Simulation summary

compound & symmetry & system & method & result & measured \\
\hline
orthorhombic Br$_3$Pr & Cmcm & - & rev-vdW-DF2 & density ρ 5.315 g/cm³; average nearest-neighbor distance 2.968 Å; a 4.126 Å; cell length b 12.57 Å; c 9.167 Å; mean Pr-site bond distance (CN = 8) 3.027 Å & Br3Pr (P63/m): density 5.28 g/cm³ \\
rhombohedral Ta$_4$Te$_{10}$W & R3m & - & r²SCAN+rVV10 & density ρ 8.962 g/cm³; average nearest-neighbor distance 2.779 Å; a 3.660 Å; c 104.7 Å; mean W-site bond distance (CN = 6) 2.745 Å & - \\
trigonal C$_2$F$_6$Ni$_6$Si & P$\bar{3}$1m & - & r²SCAN+rVV10 & density ρ 5.595 g/cm³; average nearest-neighbor distance 2.000 Å; a 5.228 Å; c 6.498 Å; mean Ni-site bond distance (CN = 6) 2.058 Å & - \\
rhombohedral Ag$_2$Cl$_6$KP & R3 & - & DFT (PBEsol) & density ρ 3.069 g/cm³; average nearest-neighbor distance 2.430 Å; a 6.860 Å; c 19.86 Å; mean P-site bond distance (CN = 6) 2.477 Å & - \\
cubic Co$_{13}$Sn$_3$ & Pm$\bar{3}$m & - & DFT (PBEsol) & density ρ 9.658 g/cm³; average nearest-neighbor distance 2.440 Å; a 5.779 Å; average distance from the Co site to the atoms in its nearest-neighbour shell 2.629 Å & - \\
cubic NbSe$_3$Sr & Pm$\bar{3}$m & - & r2SCAN meta-GGA & density ρ 5.280 g/cm³; average nearest-neighbor distance 2.752 Å; a 5.082 Å; mean Se-site bond distance (CN = 2) 2.541 Å & - \\
orthorhombic CuMgRuZn & Pmmm & - & r2SCAN meta-GGA & density ρ 7.700 g/cm³; average nearest-neighbor distance 2.616 Å; a 3.389 Å; cell length b 3.986 Å; c 4.060 Å; mean Ru-site bond distance (CN = 12) 2.702 Å & - \\
orthorhombic Al$_2$FeHg$_2$Mn$_3$ & Fmmm & - & DFT (PBEsol) & density ρ 9.739 g/cm³; average nearest-neighbor distance 2.722 Å; a 7.678 Å; cell length b 7.719 Å; c 7.776 Å; mean Hg-site bond distance (CN = 12) 2.731 Å & - \\
rhombohedral AgCo$_7$Nb$_3$Ti & R3m & - & DFT (PBEsol) & density ρ 9.196 g/cm³; average nearest-neighbor distance 2.436 Å; a 4.728 Å; c 23.70 Å; mean Ag-site bond distance (CN = 6) 2.489 Å & - \\
tetragonal H$_4$IInNa$_2$O$_4$ & P4/nmm & - & HSE06 hybrid DFT & density ρ 3.329 g/cm³; average nearest-neighbor distance 1.450 Å; a 8.068 Å; c 5.453 Å; mean I-site bond distance (CN = 4) 2.614 Å & - \\
monoclinic AlAs$_2$Ga$_3$N$_2$ & Pm & - & r2SCAN meta-GGA & density ρ 5.293 g/cm³; average nearest-neighbor distance 2.051 Å; a 4.946 Å; cell length b 3.593 Å; c 7.310 Å; interaxial angle β in the conventional cell 90.22 deg & - \\
monoclinic HfO2 & P21/c & - & r2SCAN meta-GGA & density ρ 10.24 g/cm³; average nearest-neighbor distance 2.066 Å; a 5.093 Å; cell length b 5.159 Å; c 5.270 Å; interaxial angle β in the conventional cell 99.49 deg & density 10050 kg/m³ (monoclinic), a = 5.116, b = 5.172, c = 5.295 Å (on the paper's own axes) \\
trigonal MoPt$_2$Se$_3$Te$_3$ & P3m1 & - & r²SCAN+rVV10 & density ρ 8.603 g/cm³; average nearest-neighbor distance 2.603 Å; a 3.780 Å; c 17.25 Å; mean Mo-site bond distance (CN = 6) 2.690 Å & - \\
monoclinic Ag$_4$In$_3$Ni & P2/m & - & DFT (PBEsol) & density ρ 9.674 g/cm³; average nearest-neighbor distance 2.752 Å; a 4.510 Å; cell length b 3.532 Å; c 9.046 Å; interaxial angle β in the conventional cell 96.15 deg & - \\
WTi2S6 & C2/m & - & r²SCAN+rVV10 & density ρ 4.539 g/cm³; average nearest-neighbor distance 2.409 Å; a 15.27 Å; cell length b 3.326 Å; c 7.165 Å; interaxial angle β in the conventional cell 108.4 deg & - \\
tetragonal Be$_4$CsSb$_3$ & P4/mmm & - & r2SCAN meta-GGA & density ρ 4.706 g/cm³; average nearest-neighbor distance 2.670 Å; a 4.101 Å; c 11.21 Å; average distance from the Sb site to the atoms in its nearest-neighbour shell 2.535 Å & - \\
tetragonal CoF$_6$Zr & I4/m & - & r2SCAN meta-GGA & density ρ 3.454 g/cm³; average nearest-neighbor distance 1.995 Å; a 5.588 Å; c 8.133 Å; mean Co-site bond distance (CN = 6) 2.015 Å & - \\
PN2Cl5 & P1 & - & r²SCAN+D3(BJ) & density ρ 1.890 g/cm³; average nearest-neighbor distance 1.821 Å; a 5.872 Å; cell length b 6.014 Å; c 6.334 Å; average distance from the Cl site to the atoms in its nearest-neighbour shell 2.069 Å & - \\
monoclinic Cs$_2$NiRh$_2$S$_4$ & Cm & - & r2SCAN meta-GGA & density ρ 4.763 g/cm³; average nearest-neighbor distance 2.524 Å; a 10.19 Å; cell length b 14.89 Å; c 6.054 Å; interaxial angle β in the conventional cell 91.03 deg & - \\
tetragonal Pt$_4$Sc$_5$Sn & P4/mmm & uniaxial strain ∥ [100]: +0.8% & r2SCAN meta-GGA & density ρ 9.875 g/cm³; average nearest-neighbor distance 2.876 Å; maximum distance from Sc to its first-shell neighbors 3.296 Å & - \\
inverse perovskite AlCYb$_3$ & - & - & r2SCAN meta-GGA & density ρ 7.601 g/cm³ & - \\
cubic C$_6$Cs$_2$LiN$_6$Ru & Fm$\bar{3}$m & - & DFT (PBEsol) & density ρ 2.900 g/cm³; average nearest-neighbor distance 1.618 Å; a 10.67 Å; mean Ru-site bond distance (CN = 6) 2.006 Å & - \\
tetragonal CuMg$_4$O$_5$ & I4/m & - & r2SCAN meta-GGA & density ρ 4.319 g/cm³; average nearest-neighbor distance 2.082 Å; a 6.659 Å; c 4.176 Å; mean Mg-site bond distance (CN = 6) 2.094 Å & - \\
AlSiTaO6 & P42nm & - & r2SCAN meta-GGA & density ρ 6.492 g/cm³; average nearest-neighbor distance 1.822 Å; a 4.447 Å; c 8.588 Å; mean Si-site bond distance (CN = 6) 1.797 Å & - \\